DFT results

Task: estimate the PBEsol result for RbBrI6 (C2/m) (on the lattice of CsBrI6).
Answer: calculated smallest valence-to-conduction band gap at the same k-point 0.875 eV

Experimentally, unstrained HfO2 (monoclinic, P21/c) has a smallest direct gap of 5.61 eV (powder, 300 K, diffuse reflectance).
Q: What does optB88-vdW give for ferroelectric orthorhombic HfO₂ (sheared by +2.25% between the [010] and [001] axes)?
A: The calculated smallest valence-to-conduction band gap at the same k-point is 4.614 eV.

As measured, CdGeP2 (I-42d) has a band gap of 1.8 eV (0 K).
Task: estimate the WC result for chalcopyrite CdGeP₂.
Answer: calculated smallest valence-to-conduction band gap at the same k-point 0.695 eV

Q: What does PBEsol give for InAl₃As₂P₂ (P3m1, no. 156) (-1.5% strain along the [11-20] axis, no transverse cell relaxation)?
A: The calculated smallest valence-to-conduction band gap at the same k-point is 1.599 eV.

Q: What does BLYP give for LuAuOS (Cmme, no. 67)?
A: The calculated smallest valence-to-conduction band gap at the same k-point is 0.463 eV.

Task: estimate the HSEsol result for PbHg₃Te₄ (R3m, no. 160).
Answer: calculated smallest valence-to-conduction band gap at the same k-point 0.522 eV

Q: What does HSE06 give for InGa₃PSb₃ (Amm2, no. 38) (biaxially strained by +1.5% in the (100) plane)?
A: The calculated smallest valence-to-conduction band gap at the same k-point is 0.404 eV and the median optical transition energy E_med is 3.700 eV.

Q: What does PBEsol give for Mg2ZnSe2Te (I-4m2)?
A: The calculated smallest valence-to-conduction band gap at the same k-point is 1.613 eV.

Experimentally, ZnO (P63mc) has a band gap of 3.3 eV (298 K).
Task: estimate the HSE06 result for ZnO (R3m).
Answer: calculated smallest valence-to-conduction band gap at the same k-point 2.448 eV

In experiments on WS2 (P63/mmc) at ambient pressure, the smallest direct gap is 1.98 eV (300 K, A exciton transition energy, exciton binding not added). In experiments on WS2 (single-layer 2H, P63/mmc), the hole mass is 0.45 m_e (monolayer, doped, 85 K, ARPES).
Q: What does HSEsol give for WS₂ (P-6m2, no. 187) (P = 3 GPa)?
A: The calculated smallest valence-to-conduction band gap at the same k-point is 2.495 eV and the harmonic mean of the directional hole effective masses is 0.730 m_e.

Q: What does DSH give for BeMnS2 (I-42d) (at 4.5 GPa)?
A: The calculated smallest valence-to-conduction band gap at the same k-point is 4.127 eV, the highest spin magnetic moment among all atomic sites is 4.541 Bohr magnetons and the median optical transition energy E_med is 9.421 eV.

When SnO2 (P42/mnm) is measured, the band gap is 3.5 eV (n-type electrode).
Q: What does AM05 give for rutile SnO2 (P42/mnm) (-1.5% biaxial strain in the (100) plane)?
A: The calculated smallest valence-to-conduction band gap at the same k-point is 1.114 eV.

Measurements on unstrained AgAlSe2 (I-42d) find a band gap of 2.55 eV.
Task: estimate the DD-RSH-CAM result for chalcopyrite AgAlSe₂ (I-42d, no. 122) (biaxially strained by +1% in the (001) plane).
Answer: calculated smallest valence-to-conduction band gap at the same k-point 2.657 eV

Q: What does HSE06 give for Na₂SnMoN₄ (I-4, no. 82)?
A: The calculated smallest valence-to-conduction band gap at the same k-point is 2.893 eV, the G_VRH is 36.86 GPa, the VRH Young's modulus is 94.63 GPa, the single-crystal elastic constant C11 is 123.0 GPa, the single-crystal elastic constant C12 is 36.65 GPa and the single-crystal elastic constant C13 is 60.79 GPa.

Q: What does evGW@r2SCAN give for CFN (Pmmn, no. 59)?
A: The calculated smallest valence-to-conduction band gap at the same k-point is 11.48 eV.

Q: What does PBEsol give for Mg2Cd2S3Te (R3m)?
A: The calculated smallest valence-to-conduction band gap at the same k-point is 0.427 eV.

Q: What does r2SCAN+D3(BJ) give for Ag₂TeCl₆ (R-3, no. 148) (biaxially strained by -0.5% in the (11-20) plane)?
A: The calculated smallest valence-to-conduction band gap at the same k-point is 2.841 eV.

Q: What does mBJ give for LiBa₄Bi₃O₁₂ (Im-3m, no. 229) (+1% strain applied along the [111] axis)?
A: The calculated smallest valence-to-conduction band gap at the same k-point is 1.888 eV.

Q: What does HSE06 give for Cs₂KRhCl₆ (Fm-3m, no. 225)?
A: The calculated smallest valence-to-conduction band gap at the same k-point is 3.448 eV and the median optical transition energy E_med is 11.36 eV.

Task: estimate the r2SCAN+D3(BJ) result for C₃Se₈ (P-1, no. 2) (P = 2 GPa).
Answer: calculated smallest valence-to-conduction band gap at the same k-point 1.331 eV

Q: What does r2SCANh give for hexagonal-diamond Ge?
A: The calculated smallest valence-to-conduction band gap at the same k-point is 0.524 eV.

Task: estimate the rVV10 result for C10O10Mn2 (C2/c) (on the lattice of C10O10Tc2).
Answer: calculated smallest valence-to-conduction band gap at the same k-point 2.632 eV

Task: estimate the HSE06 result for FePSe (P21/c) (+1.5% uniaxial strain along [001], other dimensions held).
Answer: calculated smallest valence-to-conduction band gap at the same k-point 1.324 eV, harmonic mean of the directional hole effective masses 1.213 m_e, energy relative to the unstrained structure 3.587 meV atom⁻¹ and uniaxial stress σ (positive in tension) 5.493 GPa

Q: What does mBJ give for Cd₅ZnS₄TeSe (Pm, no. 6)?
A: The calculated smallest valence-to-conduction band gap at the same k-point is 1.645 eV.

Task: estimate the HSE06 result for Rb4NaLiB2P4 (Cm) (on the lattice of K4NaLiB2P4).
Answer: calculated smallest valence-to-conduction band gap at the same k-point 2.712 eV and median optical transition energy E_med 5.343 eV

Q: What does HSE12 give for Li5PTe (P4/mmm) (on the lattice of Li5PSe)?
A: The calculated smallest valence-to-conduction band gap at the same k-point is 2.633 eV and the harmonic mean of the directional hole effective masses is 0.432 m_e.

Q: What does HSE06 give for ScBi₂SeS₃Cl (Cm, no. 8) (+1.5% biaxial strain in (001), no Poisson relaxation)?
A: The calculated smallest valence-to-conduction band gap at the same k-point is 2.801 eV, the energy relative to the unstrained structure is 3.341 meV atom⁻¹ and the average in-plane stress (tensile positive) is 1.512 GPa.

Q: What does LDA give for CsSrH3 (Pm-3m) (+2% uniaxial strain along [001])?
A: The calculated smallest valence-to-conduction band gap at the same k-point is 2.307 eV.

Q: What does r2SCAN give for HgScAlSe₂Te₂ (C2, no. 5)?
A: The calculated smallest valence-to-conduction band gap at the same k-point is 1.505 eV.

Q: What does HSE06 give for KTlO (C2/m, no. 12)?
A: The calculated smallest valence-to-conduction band gap at the same k-point is 2.664 eV and the harmonic mean of the directional hole effective masses is 1.295 m_e.

In experiments on unstrained NaInO2 (R-3m), the band gap is 3.9 eV (powder).
Q: What does r2SCAN0 give for NaInO₂ (R-3m, no. 166) (-1.6% strain applied along the [1-100] axis)?
A: The calculated smallest valence-to-conduction band gap at the same k-point is 4.806 eV.

Task: estimate the PBEsol result for Pb₃Cd₂S₅ (R-3m, no. 166).
Answer: calculated smallest valence-to-conduction band gap at the same k-point 0.785 eV